* Ba₂ZrTiO₆ in P4/mmm, #123: DFT (LDA) average volume per atom 13.3 A^3/atom
* HfZrSn₂Se₈, 2D form: DFT-PBE (remark: doubtful: it includes the strain energy of another functional's geometry) formation energy -0.79 eV/atom
* TiAl₄ (112̄0) surface in R3̄m, #166, 8.8 Å thick film: DFT-PBE E_vac − EF 3.70 eV
* BN, 2D form: DFT (r2SCAN) valence band maximum below the vacuum level 6.03 eV
* zincblende InSb (110) surface, 9.4 Å thick film: MACE-MPA-0 (machine-learned potential) surface formation energy 0.39 J/m^2
* TaRu₂Al (110) surface in P4/mmm, #123, 6.5 Å thick film: DFT-PBE electronic density of states near the Fermi level (within about 0.2 eV) 0.746 states/eV per atom
* Si₂N₂O (110) surface in Cmc2₁, #36, 9.4 Å thick film: HSE06@PBE valence band maximum below the vacuum level 7.68 eV
* InTeI in P21/c, sheet, 2 layers: r²SCAN+D3(BJ) cleavage energy 0.22 J/m^2
* SiGeCO₂ in C222₁, #20: rSCAN (remark: doubtful: it includes the strain energy of another functional's geometry) formation energy -1.23 eV/atom
* ScAg, (110)-oriented film, around 10 Å in thickness: DFT-PBEsol a 3.381 Å, b 4.782 Å, average nearest-neighbor distance 2.829 Å, distance between the outermost atomic planes 7.257 Å
* Sc₂S₂Se (100) surface in I4̄m2, #119, 5.7 Å thick film: DFT-PBE calculated band gap 0.00 eV
* Sc₂Sb₂Se₄TeS, 2D form: DFT-PBEsol a 3.931 Å, average nearest-neighbor distance 2.687 Å, distance between the outermost atomic planes 6.798 Å, average distance between Te and its 3 nearest neighbours 2.812 Å, average distance between S and its 3 nearest neighbours 2.478 Å
* WMoTe4 in Cm, sheet, 2 layers: PBE+D3(BJ) average nearest-neighbor distance 2.714 Å, distance between the outermost atomic planes 10.50 Å, mean interlayer spacing ⟨d⟩ 6.870 Å
* Ba2SrTi3O9 in P-3m1: DFT-PBEsol (remark: doubtful: it includes the strain energy of another functional's geometry) mixing energy relative to BaTiO₃ and SrTiO₃ in the Pm3̄m structure 3.203 meV per atom
* WSe₂, 2D form, at an in-plane biaxial strain of +1%: DFT-PBE valence band maximum below the vacuum level 5.15 eV
* BeZnSnGeP₄ (100) surface in I4̄, #82, 5.4 Å thick film: DFT-PBEsol surface formation energy 0.96 J/m^2
* Pd2GeSi in Pmc21: MACE-MPA-0 (machine-learned potential) bulk elastic modulus 123 GPa
* FeCu in P4/mmm, #123: DFT-PBE (remark: doubtful: the cell and its end members may not have kept one structure) ΔE_mix vs. Fm3̄m Cu and Fm3̄m Fe 61.98 meV per atom
* HfZrTa₄Nb₆N₁₂ in Cm, #8: SevenNet-l3i5 (machine-learned potential) bulk elastic modulus 310 GPa
* ordered Ge₀.₁₂₅Si₀.₈₇₅ in P3m1, #156, tin atom occupying a germanium lattice site (SnGe), 1/4 substitution: HSE06@PBE calculated largest spacing between adjacent energy levels near the Fermi level 0.897 eV, calculated electronic gap between occupied and empty levels 0.897 eV
* V₂Fe₂BiSb in P4̄m2, #115: DFT-PBEsol Debye temperature from elastic constants 289.9 K
* InS in C2/m, sheet, 1 layer: PBE+D3(BJ) calculated band gap 2.05 eV [experimental value: bulk InS (β, orthorhombic, Pnnm): band gap 2.07 eV (indirect)]
* In₄NPAs₂ in P1, #1, oxygen atom occupying a nitrogen lattice site (ON), 1/4 substitution: DFT (LDA) (remark: doubtful: the average over energy may be far from the value at the Fermi level itself, and can even change the other way) electronic density of states near the Fermi level (within about 0.4 eV) 0.102 states/eV per atom
* Ba₂ZrSnO₆ in P4/mmm, #123, neutral oxygen vacancy (VO) (next to 2 Sn), pure-element reservoirs, 30-atom supercell: MACE-MPA-0 (machine-learned potential) formation energy E_f 4.04 eV
* Au₃Y₃Se₅S in R3, #146: PET-OMat-S (machine-learned potential) formation energy -1.05 eV/atom
* Mg₂ZnO₃ (101̄0) surface in P3̄m1, #164, 7.8 Å thick film: PBE+rVV10L (remark: doubtful: it includes the strain energy of another functional's geometry) surface formation energy 2.76 J/m^2
* B₂O₃ in R3̄c, #167, 2D form, 1L: DFT (LDA) conduction band minimum below the vacuum level 2.25 eV
* 1T-TiSe₂, 2D form, 1L: PBE+D3(BJ) formation energy -1.00 eV/atom
* NbOI₂ in C2, #5: PBE+D3(BJ) a 15.13 Å, b 3.886 Å, cell length c 7.508 Å, density 5.662 g/cm^3, average nearest-neighbor distance 2.345 Å, cell angle beta (conventional cell) 105.5 degrees [experimental value: a = 15.18, b = 3.92, c = 7.52 Å (on the paper's own axes)]
* Sc4Sb3AsSe8Te4 in R3m: r²SCAN+D3(BJ) directionally averaged hole effective mass (harmonic mean) 0.265 m0, mixing energy relative to ScSbSe₂Te and ScAsSe₂Te in the R3m structure -1.480 meV per atom
* ordered Mg₀.₇₅Zn₀.₂₅O in Cmmm, #65, neutral zinc vacancy (VZn), pure-element reservoirs, 32-atom supercell: DFT (r2SCAN) formation energy E_f 5.86 eV
* SnGeO4 in I41md: DFT (LDA) calculated band gap 0.63 eV